Calculated properties

When MoSeTe [Cm] ((100) plane strained biaxially by -1%) is calculated with r2SCAN+rVV10 (remark: doubtful), the me* is 0.59 m₀.
When TiTaCo3Ir [R3m] is calculated with WC, the DOS within ~0.2 eV of EF is 1.484 states/eV per atom, the spin polarization P close to the Fermi level is -0.77 % and the maximum local spin moment is 0.271 μB.
We ran r²SCAN on Zn2Sb2O7 [C2/m] (+2.4% uniaxial strain along [001], other dimensions held) and found that its orientationally averaged effective hole mass (harmonic average) is 2.860 m₀, its E_strain is 1.534 meV per atom and its σ (uniaxial, tension positive) is 1.989 GPa.
We ran vdW-DF3-opt2 on MgZnS2 [P-4m2] (-0.75% biaxial strain in the (001) plane) (remark: without LO-TO splitting) and found that its ω_max(Γ) is 353 cm-1.
When Hf5Zn2Al [I4/mmm] is calculated with PET-MAD-S 1.6 (machine-learned potential), the elastic constant C44 is 78.30 GPa, the Poisson's ratio (Voigt–Reuss–Hill average) is 0.307, the aggregate compressional wave velocity VP is 3.844 km/s, the transverse wave speed cT in a polycrystalline solid is 2.028 km/s and the Debye temperature from elastic constants is 253.3 K.
When inverse Heusler Mn2FeGa [F-43m] is calculated with HSE (remark: doubtful), the calculated band gap is 0.0 eV.
We ran HSE06+D3(BJ) on C34H28N4 [C2/m] and found that its V/N is 10 Å³/atom. As measured, it has a volume of 10.25 Å³/atom (296 K, diffraction).
We ran evGW0@PBEsol on Ba3SSe2 [P-3m1] and found that its calculated Eg^dir is 3.715 eV.
When Hf3Co2Pt2Si5 [Pmm2] is calculated with MACE-MPA-0 (machine-learned potential), the minimum optical phonon frequency ω_min at the Γ point (imaginary modes negative) is 67.93 cm-1.
When Al7PAs2Sb4 [R3m] (under 6 GPa) is calculated with r²SCAN, the calculated Eg^dir is 0.944 eV.
We ran r2SCAN+rVV10 on NTe [Cmcm] (input structure: Cmcm, No. 63) (remark: doubtful: two programs disagree under rev-vdW-DF2) and found that its formation energy per atom is 0.8 eV atom⁻¹.
When LaNi4Co [Cmmm] is calculated with PBEsol+DMFT, the largest paramagnetic-state d-shell local moment at long times is 0.991 μB, the max. instantaneous d moment is 1.637 μB and the quasiparticle mass enhancement 1/Z is 2.222.